First-principles data

| formula | space group | expt. | theory | result |
|---|---|---|---|---|
| In<sub>2</sub>ZnCu<sub>2</sub>Se<sub>3</sub>S<sub>2</sub> | Cm | - | DFT (r2SCAN) | density 5.264 g/cm³; mean distance to the nearest neighbour 2.381 Å; lattice constant a 20.85 Å; lattice constant b 4.027 Å; lattice constant c 5.643 Å; β of the conventional cell 105.7 ° |
| LaAu2ZnGe | I-4m2 | - | DFT (r2SCAN) | density 10.62 g/cm³; mean distance to the nearest neighbour 2.743 Å; lattice constant a 4.423 Å; lattice constant c 10.72 Å; mean distance from the Ge site to its 4 nearest neighbours 2.576 Å |
| Sn<sub>3</sub>BaTe<sub>4</sub> | Cmmm | - | DFT (r2SCAN) | density 5.876 g/cm³; mean distance to the nearest neighbour 3.229 Å; lattice constant a 9.329 Å; lattice constant b 13.14 Å; lattice constant c 4.629 Å; mean distance from the Sn site to its 6 nearest neighbours 3.250 Å |
| Ba4PdP | P2/m | - | DFT (r2SCAN) | density 3.864 g/cm³; mean distance to the nearest neighbour 3.157 Å; mean distance from Pd to its 6 nearest neighbours 3.203 Å |
| B19 PdTi | - | a = 4.55 Å (powder, X-ray diffraction, on the paper's own axes) | DFT (PBEsol) | density 8.485 g/cm³; mean distance to the nearest neighbour 2.705 Å; lattice constant a 4.525 Å; lattice constant b 2.759 Å; lattice constant c 4.837 Å; mean distance from the Ti site to its 12 nearest neighbours 2.787 Å |
| TiSiO4 | Cmmm | - | DFT (r2SCAN) | density 4.249 g/cm³; mean distance to the nearest neighbour 1.822 Å; lattice constant a 6.223 Å; lattice constant b 6.292 Å; lattice constant c 2.794 Å; mean distance from the Ti site to its 6 nearest neighbours 1.943 Å |
| Ag<sub>6</sub>P<sub>2</sub>O<sub>6</sub>SeS | R3 | - | DFT (r2SCAN) | density 5.623 g/cm³; mean distance to the nearest neighbour 1.900 Å; lattice constant a 8.720 Å; lattice constant c 12.32 Å; mean distance from the P site to its first shell of neighbours 2.238 Å |
| Sc2MgZn | P4/mmm | - | DFT (r2SCAN) | density 3.563 g/cm³; mean distance to the nearest neighbour 2.949 Å; lattice constant a 3.394 Å; lattice constant c 7.267 Å; mean distance from the Mg site to its 8 nearest neighbours 3.148 Å |
| SnK<sub>2</sub>F<sub>6</sub> | P-31m | - | DFT (r2SCAN) | density 3.240 g/cm³; mean distance to the nearest neighbour 2.125 Å; lattice constant a 6.108 Å; lattice constant c 4.931 Å; mean distance from the K site to its 6 nearest neighbours 2.636 Å |
| ordered Mg<sub>0.5</sub>Zn<sub>0.5</sub>BeSe<sub>0.5</sub>S<sub>1.5</sub> | Cm | - | DFT (r2SCAN) | density 3.205 g/cm³; mean distance to the nearest neighbour 2.223 Å; lattice constant a 7.352 Å; lattice constant b 7.403 Å; lattice constant c 5.385 Å; β of the conventional cell 90.28 ° |
| Nb<sub>2</sub>Ti<sub>6</sub>CN | Fm-3m | - | DFT (r2SCAN) | density 5.618 g/cm³; mean distance to the nearest neighbour 2.260 Å; lattice constant a 8.387 Å; mean distance from N to its 6 nearest neighbours 2.080 Å; mean distance from C to its 6 nearest neighbours 2.114 Å |
| ScFClI | R3m | - | rVV10 | density 4.241 g/cm³; mean distance to the nearest neighbour 2.566 Å; lattice constant a 3.820 Å; lattice constant c 21.03 Å; mean distance from the Sc site to its 3 nearest neighbours 2.206 Å |
| Al<sub>2</sub>SbBi | P-4m2 | - | DFT (r2SCAN) | density 5.185 g/cm³; mean distance to the nearest neighbour 2.704 Å; lattice constant a 4.432 Å; lattice constant c 6.272 Å; mean distance from the Al site to its 4 nearest neighbours 2.715 Å |
| Cd2GeO4 | I-42m | Cd2GeO4 (olivine, Pnma): density 6.4 g/cm³ (direct density measurement) | DFT (r2SCAN) | density 5.305 g/cm³; mean distance to the nearest neighbour 1.881 Å; lattice constant a 5.388 Å; lattice constant c 7.794 Å; mean distance from the Cd site to its 4 nearest neighbours 2.193 Å |
| AuYSrSe<sub>3</sub> | Cmcm | - | hybrid DFT (HSE06) | density 6.631 g/cm³; mean distance to the nearest neighbour 2.737 Å; lattice constant a 4.141 Å; lattice constant b 13.80 Å; lattice constant c 10.70 Å; mean distance from Au to its 4 nearest neighbours 2.620 Å |
| GaPdPt<sub>2</sub> | Fmmm | - | DFT (r2SCAN) | density 15.80 g/cm³; mean distance to the nearest neighbour 2.581 Å; lattice constant a 7.644 Å; lattice constant b 7.791 Å; lattice constant c 7.993 Å; mean distance from the Ga site to its 12 nearest neighbours 2.770 Å |
| GaLiCl<sub>4</sub> | I-4 | - | hybrid DFT (HSE06) | density 2.068 g/cm³; mean distance to the nearest neighbour 2.222 Å; lattice constant c 9.959 Å; mean distance from the Li site to its 4 nearest neighbours 2.389 Å |
| ordered AlTe<sub>0.5</sub>Se<sub>0.5</sub> | R3m | - | r2SCAN+D3(BJ) | density 3.863 g/cm³; mean distance to the nearest neighbour 2.544 Å; lattice constant a 3.913 Å; lattice constant c 25.34 Å; mean distance from the Al site to its 4 nearest neighbours 2.561 Å |
| MoTaCN | Pmn2<sub>1</sub> | - | DFT (r2SCAN) | density 12.05 g/cm³; mean distance to the nearest neighbour 2.166 Å; lattice constant a 2.951 Å; lattice constant b 5.548 Å; lattice constant c 5.098 Å; mean distance from the Mo site to its 6 nearest neighbours 2.167 Å |
| CdAgNaS<sub>2</sub> | P3m1 | - | DFT (r2SCAN) | density 4.690 g/cm³; mean distance to the nearest neighbour 2.631 Å; lattice constant a 4.230 Å; lattice constant c 7.025 Å; mean distance from the Ag site to its 3 nearest neighbours 2.493 Å |
| ZnMo<sub>2</sub>Ti<sub>3</sub> | P4/mmm | - | DFT (r2SCAN) | density 7.049 g/cm³; mean distance to the nearest neighbour 2.699 Å; lattice constant a 3.207 Å; lattice constant c 9.182 Å; mean distance from the Zn site to its 14 nearest neighbours 2.936 Å |
| Au<sub>3</sub>AgLi<sub>4</sub>Te<sub>4</sub> | C2/m | - | DFT (PBEsol) | density 6.889 g/cm³; mean distance to the nearest neighbour 2.676 Å; lattice constant a 11.93 Å; lattice constant b 8.310 Å; lattice constant c 7.626 Å; β of the conventional cell 128.0 ° |
| Sn<sub>3</sub>PtBa | I4mm | a = 4.85 Å (single crystal, single-crystal X-ray diffraction) | DFT (r2SCAN) | density 8.428 g/cm³; mean distance to the nearest neighbour 2.862 Å; lattice constant a 4.929 Å; lattice constant c 11.17 Å; mean distance from the Sn site to its first shell of neighbours 2.924 Å |
| Hg<sub>6</sub>Se<sub>5</sub>S | C2 | - | r2SCAN+D3(BJ) | density 8.666 g/cm³; mean distance to the nearest neighbour 2.483 Å; lattice constant a 20.84 Å; lattice constant b 4.310 Å; lattice constant c 7.425 Å; β of the conventional cell 110.5 ° |